hexagonal BaTiS3 (P63cm): calculated and measured properties

### Band gap
| source | value | notes |
|---|---|---|
| r²SCANh | 0.93 eV | calculated |
| experiment | 0.35 eV | quasi-1D hexagonal, polarised infrared transmission |